Within WC, a (010)-oriented slab of PtGe (platinum monogermanide) (t ≈ 7 Å, outermost Pt atoms replaced with Pd) is found to have a work function φ of 4.6 eV. The (110) surface plane of sinoite (disilicon dinitride oxide) (film 4.7 angstroms in thickness) was studied in GGA-PBE, where its computed lowest direct band-gap energy E_dir equals 4.019 eV. Within PBE+D3(BJ), the (11-20) surface plane of H2 K1 Rb1 (R-3m) (film 8.3 angstroms in thickness) is found to have a computed lowest direct band-gap energy E_dir of 2.376 eV. The (110) surface plane of ZnSe (zinc selenide) (film 6.0 angstroms in thickness) was studied in GGA-PBEsol, where its specific surface energy equals 0.4 J/m2. In experiments on it, the surface energy is 0.6 J/m² ((110) face, fracture energy, fracture experiments). Cd1 In1 (P4/nmm) was studied in PW91, where its DOS within ~0.2 eV of EF equals 0.439 states/eV per atom. The (001) surface of RuO2 (P42/mnm) (7.7 Å film) was studied in WC (remark: doubtful: it includes the strain energy of another functional's geometry), where its specific surface energy equals 2.0 J/m2. ScAlO₃ (scandium aluminate) (R3c) was studied in MACE-MPA-0 (machine-learned potential), where its atomic volume equals 10 A^3/atom. When ScAlO3 (Pnma) is measured, the volume is 9.30 Å³/atom (283 K, diffraction). N substituting for O (next to 2 Al) in Ga2Al2GeO8 (C2/m) (1 in 16) was studied in HSE06@PBE (remark: doubtful), where its computed largest energy gap near the Fermi level equals 3.236 eV. Within GGA-PBE, Ca1 F8 Mg3 (Pm-3m) (remark: doubtful: it includes the strain energy of another functional's geometry) is found to have a formation energy of -3.5 eV atom⁻¹. Within GGA-PBE, MoWIr2O8 (P-1) is found to have a DOS within ~0.4 eV of EF of 0.365 states/eV per atom, a spin polarisation of the electronic states near the Fermi level of 41.45 % and a maximum local spin moment of 1.030 Bohr magnetons. Hf3 O8 Zr1 (I-42m) was studied in PET-OMAD-S (machine-learned potential), where its formation energy referenced to the P42/nmc phases of HfO₂ and ZrO₂ equals 0.344 meV/atom. Within GGA-PBE, the (11-20) surface plane of Ga2 P1 Sb1 (P3m1) (film 8.1 angstroms in thickness) is found to have a computed E_gap of 1.1 eV.